Computed values

La2SeSO2 [Cmc21, orthorhombic] by vdW-DF2 (remark: doubtful: it includes the strain energy of another functional's geometry) → formation energy -2.83 eV/atom
Bi2RuCaO8 [P2/m, monoclinic], N dopant on an O site (site 1 of 3), 1-in-16 replacement by SevenNet-0 (machine-learned potential) (remark: doubtful) → ΔE_sub 4.21 eV
scandium monotelluride (ScTe) [P4/nmm, tetragonal], (110) slab, film thickness 11.3 Å by hybrid DFT (HSE06) → workfunction 3.42 eV
hexagonal beta-CuCNS, Cr dopant on a Cu site, 1-in-8 replacement by DFT (PBEsol) → theoretical largest energy gap near the Fermi level 1.139 eV, theoretical energy gap between occupied and unoccupied states 1.139 eV [expt.: undoped CuCNS (P63mc): band gap = 3.6 eV]
Mo2V [C2/m, monoclinic] by PET-MAD-S 1.6 (machine-learned potential) → arithmetic mean of the Voigt and Reuss shear moduli 87.36 GPa, VRH-averaged elastic modulus E 227.0 GPa, Poisson's ratio (Hill) 0.299, longitudinal sound speed in the polycrystalline material 5.809 km s⁻¹, transverse sound velocity v_t of the polycrystalline aggregate 3.110 km s⁻¹, θ_D^el 420.4 K
Pt3Co [Pmmm, orthorhombic] by hybrid DFT (HSE06) → formation energy -0.30 eV/atom
Ir4Ca4SO13 [C2, monoclinic], distant pair by hybrid DFT (HSE06) → average DOS within approximately ±0.4 eV of the Fermi level 0.400 states/eV per atom
(100) ScY2Ge2 surface [P4/mbm, tetragonal], film thickness 3.6 Å by hybrid DFT (HSE06) → theoretical energy band gap 0.00 eV
SnCoLa5 [P4/mmm, tetragonal], Ni dopant on a Co site, 1-in-4 replacement by DFT (PBEsol) → ΔE_sub -0.31 eV
LaSi2TaO8 [I-4, tetragonal], neutral antisite Ta on the Si sublattice (site 2 of 2), 24-atom cell, chemical potentials of the pure elements by PET-OMat-S (machine-learned potential) → energy of formation 0.89 eV
TiHf2S2Se4 [P-3m1, trigonal], neutral missing S atom, 36-atom cell, chemical potentials of the pure elements by DFT (r2SCAN) (remark: doubtful: it includes the strain energy of another functional's geometry) → energy of formation 2.29 eV
W2VGeSi5 [I4mm, tetragonal] by DFT (r2SCAN) → unit-cell parameter a 3.200 Å, unit cell dimension c 23.59 Å
(110) Au4MnY surface [P4/mmm, tetragonal], film thickness 10.0 Å by DFT (r2SCAN) → average DOS within approximately ±0.2 eV of the Fermi level 0.471 states/eV per atom, spin polarization P close to the Fermi level -20.95 %, maximum local spin moment 4.464 Bohr magnetons
(100) Al8In surface [I4/mmm, tetragonal], film thickness 13.2 Å by DFT (r2SCAN) → workfunction 4.18 eV
PdBaSe2 [Cmcm, orthorhombic] by DFT (PBEsol) → θ_D^el 184.7 K
Sr2OPo [P4/nmm], (001) surface, 9.5 Å film by r2SCAN+D3(BJ) → ionization potential 4.50 eV
Sr2OsH6 [Fm-3m] by GW (G₀W₀@r2SCAN) → theoretical energy band gap 3.98 eV
AlZrSr2O6 [Fm-3m, cubic], W dopant on a Zr site, 1-in-4 replacement by DFT (LDA) → average DOS within approximately ±0.4 eV of the Fermi level 0.332 states/eV per atom
Sc6SiS5 [C2/m, monoclinic] by DFT (PBEsol) → lowest q = 0 optical phonon frequency ν_opt (minus sign if imaginary) 140.3 cm^-1
Hf2YN3, (11-20)-oriented slab, ~10 Å thick, indexed on the ordered crystal's axes, outermost Y replaced by Sc by hybrid DFT (HSE06) → workfunction 2.71 eV
TaW3S2Se6 [Pm], neutral Se-on-W antisite (site 2 of 3), 24-atom cell, from the pure elements by rev-vdW-DF2 → energy of formation 3.61 eV
(001) SnRu6Hf5 surface [Immm, orthorhombic], film thickness 6.8 Å by PET-MAD-S 1.6 (machine-learned potential) → surface energy γ 2.86 J/m2
Sn3AlAu2Ag10 [Pmm2, orthorhombic], distant pair by HISS (remark: doubtful: it includes the strain energy of another functional's geometry) → binding energy E_b of the defect pair (negative for attraction) 0.179 eV
CoNbSi [F-43m, cubic] by OFR2 → volume per atom 14.5 Å3/atom
(11-20) IrCr surface [P-6m2, hexagonal], film thickness 4.0 Å by r2SCAN+SOC → net spin moment 2.04 μB per atom
FeSeS [P213], (001) surface, 11.0 Å film by hybrid DFT (HSE06) → conduction band minimum below the vacuum level 3.42 eV
PdMoTa2 [P4/mmm, tetragonal] by DFT (PBEsol) → θ_D^el 302.8 K
Ta2Al [I41/amd], (001) surface, 19.4 Å film by rev-vdW-DF2 → average DOS within approximately ±0.2 eV of the Fermi level 0.572 states/eV per atom
(100) Ga2Pt2Ca surface [I4/mmm, tetragonal], film thickness 8.2 Å by DFT (PBEsol) → workfunction 3.91 eV
BiNa2Rb [Pmmn, orthorhombic] by HISS → theoretical minimum direct energy gap 0.482 eV
Mg2Cd8S6Te3Se [Pm] by DFT (PBEsol) → volume per atom 27.3 Å3/atom
CoScGe, (10-10)-oriented slab, ~11 Å thick, indexed on the ordered crystal's axes, outermost Sc replaced by Ti by DFT (r2SCAN) → average DOS within approximately ±0.2 eV of the Fermi level 0.632 states/eV per atom, spin polarization P close to the Fermi level -26.13 %, maximum local spin moment 1.800 Bohr magnetons